Calculated properties

Formula, Space group, Case, Method, Remark, Maximum zone-center phonon frequency (no LO-TO splitting) [1/cm], expt.
MgH2CdO2Cl2, P3m1, -, MACE-MPA-0 (machine-learned potential), without LO-TO splitting, 3576, -
cadmium diphosphide, "Pna2₁, #33", -, DFT-PBEsol, without LO-TO splitting, 459, "CdP2 (P43212): highest zone-centre phonon 465.7 cm⁻¹ (single crystal, infrared reflectance)"
ordered Cd₀.₂Zn₀.₈S₀.₆Te₀.₄, "R3m, #160", +0.75% biaxial strain in the (11-20) plane, Stillinger-Weber (force field), without LO-TO splitting, 433, -
CrGe4, Im-3m, -, DFT-PBEsol, without LO-TO splitting, 338, -
Zr₂TiRh, "P4/mmm, #123", -, MACE-MPA-0 (machine-learned potential), without LO-TO splitting, 208, -
YTeBr, "P4/nmm, #129", -, vdW-DF2, without LO-TO splitting, 178, -
La₂SeO₅, "Aem2, #39", -, HSE06+D3(BJ), without LO-TO splitting, 859, -
IrPt₃Si₈, "Pm3̄m, #221", -, DFT-PBEsol, without LO-TO splitting, 424, -
Ti₂CrMn₂Fe, "C2/m, #12", on the lattice of Zr2CrMn2Fe, MACE-MPA-0 (machine-learned potential), without LO-TO splitting, 334, -
Ti₃Ni₂Au₃, "P6̄2m, #189", -, EAM (force field), doubtful: it relaxed to a cell whose proportions differ from the given one's by over 8%; without LO-TO splitting, 277, -
wurtzite-stannite copper zinc silicon sulfide, -, at 10 GPa, DFT-PBEsol, without LO-TO splitting, 568, -
LiNbO3-type ZnTiO3, R3c, +1.5% biaxial strain in the (0001) plane, DFT-PBEsol, without LO-TO splitting, 750, -
BNbO4, F-43m, "+2% biaxial strain in the (001) plane, other dimensions held", DFT-r2SCAN, without LO-TO splitting, 1070, -
Sr₂CuZn, "R3m, #160", -, DFT-HSE06, without LO-TO splitting, 156, -
MgHfRuRh, F-43m, -, PET-MAD-S 1.6 (machine-learned potential), without LO-TO splitting, 294, -
LiSnAs, "R3̄m, #166", -3% biaxial strain in the (10-10) plane, DFT-r2SCAN, without LO-TO splitting, 361, -
chromium(II) sulfide, "P6₃/mmc, #194", -, DFT-r2SCAN, not the ground state; doubtful; without LO-TO splitting, 274, -
ordered RbLaS₀.₅Se₁.₅, "P3m1, #156", on the lattice of Cs2La2SSe3, DFT-PBEsol, without LO-TO splitting, 222, -
YZrZn₄, "F4̄3m, #216", on the lattice of YZrAl4, DFT-HSE06, without LO-TO splitting, 215, -
TaVSi₂P₂, "P4mm, #99", -, PET-OMat-S (machine-learned potential), without LO-TO splitting, 475, -
indium monoselenide, "R3̄m, #166", -, PET-OMAD-S+D3(BJ) (machine-learned potential), without LO-TO splitting, 227, "InSe (gamma (layered), R3m): highest zone-centre phonon 227 cm⁻¹ (Raman)"
ordered Si₂.₅GeSn₀.₅C, "R3m, #160", -, DFT-r2SCAN, without LO-TO splitting, 750, -
ordered Si₀.₂₅Ge₀.₇₅, "R3m, #160", -3% biaxial strain in the (0001) plane, DFT-PBEsol, without LO-TO splitting, 417, -
Cd3Be2SeTe4, I-4m2, -, DFT-r2SCAN, without LO-TO splitting, 455, -